Simulation summary

compound	space group	system	functional	result	experimental value
AlGaP2	No. 115	-	PBE	volume per atom 20.9 Å3/atom	-
ScInO3 (100) surface	No. 12	17.3 Å film	PBE	EA 4.29 eV	-
Pb5Se4Te	C2/m	(110) surface, 8.2 Å film	PBEsol	surface energy σ 0.43 J/m2	-
SnSiO4 (010) surface	No. 65	12.9 Å film	PBE0@PBE	EA 5.01 eV	-
Ti2TaVGe2Si6	No. 5	-	PBEsol	average distance between V and its 10 nearest neighbours 2.642 angstrom; average distance between Ta and its 10 nearest neighbours 2.702 angstrom	-
HfZr4	No. 187	V(Hf)^× defect, 40-atom cell	WC	density of states N(E) averaged over approximately E_F ± 0.4 eV 1.150 states/eV per atom	-
K4HfCS6 (010) surface	No. 44	5.7 Å film	LDA	EA 2.15 eV	-
AlAs	-	(110) film, about 10 Å thick, with Sb for the outermost As	HSE06+D3(BJ)	EA 4.31 eV	-
LaCoSi	-	(100)-oriented film, about 8 Å thick (on the ordered crystal's own axes), with Sn for the outermost Si	PBE	nearest-neighbor distance averaged over all atoms 2.514 angstrom; out-of-plane distance between the outermost atoms 6.929 angstrom; d_NN between a substituted site and the rest of the film 2.551 angstrom	-
ZrGe	P63/mmc	-	LDA	density of states N(E) averaged over approximately E_F ± 0.2 eV 0.344 states/eV per atom; average electron speed at the Fermi level 4.457 10⁵ m/s	-
MgZn2O3	I-4m2	La substituting for Mg, 1 in 5	PBEsol	theoretical largest eigenvalue gap in the neighborhood of the Fermi level 1.367 eV; theoretical gap between the highest occupied and lowest unoccupied levels 0.000 eV	MgZn2O3 (alloy, P63mc): band gap = 3.99 eV (film, optical transmission)
HfTiS4	No. 156	vanadium replacing Ti, 1 in 4	SevenNet-l3i5+D3(BJ) (machine-learned potential)	substitutional energy 1.75 eV	-